DFT results

## MgP2S6Sn (C2, monoclinic), two-dimensional structure, 1 layer
rev-vdW-DF2 results
cleaving energy: 0.3 J m-2

## In4P3Sb (P-43m, cubic)
PBE+D3 results
computed electronic band gap: 0.0 eV

## Li3PSe4 (I-42m), (100) surface, 14.9 Å film
TPSS results
ionization potential (IP): 5.4 eV

## Li2MnFeV2O8 (C2/m), neutral O vacancy (next to 1 Li, 1 Mn and 1 V), 42-atom cell
PBEsol results
remark: doubtful: the moment doesn't fit the electron count, so bands are partly filled on this k-mesh
total spin magnetic moment of the cell: 26.68 μB
maximum atom-resolved spin moment: 3.768 μB

## Sb2SeTe2 (R3m, rhombohedral), two-dimensional structure, 3 layers
LDA results
remark: doubtful
EA: 5.3 eV

## Co3Cr3Ir2 (P-6m2, hexagonal)
PBE results
remark: doubtful: the average over energy may be far from the value at the Fermi level itself, and can even change the other way
DOS near E_F (about ±0.4 eV): 1.119 states/eV per atom

## AlGaIn4N10Sc4 (Pm, monoclinic)
PBEsol results
VRH shear modulus G: 112.0 GPa
E_Hill: 283.6 GPa
maximum phonon frequency at Γ (simulation cell): 633.6 cm^-1
energy relative to the composition-weighted average of Sc2In2AlN5 and Sc2In2GaN5 in their R3m forms: 0.727 meV atom⁻¹
hole eff. mass (directional harmonic avg.): 0.732 m_e

## LaOSbSe2 (P4/nmm, tetragonal)
MACE-MPA-0 (machine-learned potential) results
formation energy from the elements: -1.8 eV atom⁻¹

## Co2NiV (R-3m, rhombohedral)
LDA results
remark: doubtful: it includes the strain energy of another functional's geometry
formation energy from the elements: -0.3 eV atom⁻¹

## AlAsIn4P3Sb (Pm, monoclinic)
LDA results
mass per unit volume: 4.952 g/cm3
mean nearest-neighbour distance: 2.531 Å
lattice constant a: 7.251 Å
b-axis lattice constant: 4.179 Å
c lattice constant: 17.34 Å
lattice angle β of the conventional cell: 97.99 °

## indium arsenide (InAs), (110)-oriented slab, about 9 Å thick
HSE06@PBE results
computed electronic band gap: 1.4 eV

## Ba2O6SnTi (Fm-3m, cubic)
RPBE results
electron effective mass: 0.47 m_e

## S4Se2W3 (Cm, monoclinic)
PBE+D3(BJ) results
bulk modulus B: 62 GPa

## tungsten mononitride (WN) (P6_3mc, hexagonal), (10-10) facet, 7.5 Å film
PBEsol results
E_vac − E_F: 4.4 eV
measured: WN (phase not stated): work function 5 eV

## Au3Mg2 (P-3m1, trigonal), (0001) facet, 5.6 Å film
r²SCAN results
E_vac − E_F: 3.8 eV

## CoNiSi2Ti (I-4m2, tetragonal)
LDA results
DOS near E_F (about ±0.2 eV): 0.761 states/eV per atom

## AuPdSn8 (C222, orthorhombic), (010) facet, 17.3 Å film
revPBE results
remark: doubtful
DOS near E_F (about ±0.2 eV): 0.454 states/eV per atom

## rock-salt zinc oxide (Fm-3m, cubic)
PET-OMat-S (machine-learned potential) results
polycrystalline longitudinal elastic wave velocity v_l: 5.971 km s⁻¹
transverse elastic wave velocity in the polycrystal: 2.928 km s⁻¹
Debye temperature from elastic constants: 451.1 K
measured: ZnO (P63mc): longitudinal speed of sound 6.4 km/s (300 K), transverse speed of sound 3 km/s, Debye temperature 440 K (calorimetric, adiabatic calorimetry below 20 K)

## BiBrCdO2 (P2_1/m, monoclinic), neutral vacant Cd site, 30-atom cell
PBEsol results
avg. 1NN radial relaxation around the defect (+ outward, − inward): 0.190 Å
max. displacement of host atoms: 0.842 Å

## Si3Sn (Fmm2, orthorhombic), (010) facet, 9.7 Å film, hydrogen-capped
HSE06@PBE results
ionization potential (IP): 4.8 eV

## Cu3Au-type Ir3Zr, (111) facet, 6.9 Å film
LDA results
surface formation energy: 3.1 J m-2

## WGeSi (C2/m), (100) surface, 4.0 Å film
PBEsol results
DOS near E_F (about ±0.2 eV): 0.985 states/eV per atom

## L12 Fe3Ni, (111) facet, 6.0 Å film
PBEsol results
net spin moment: 2.2 μ_B/atom

## C3NbTa2 (P-3m1, trigonal)
PET-OMAD-S (machine-learned potential) results
C44: 195.8 GPa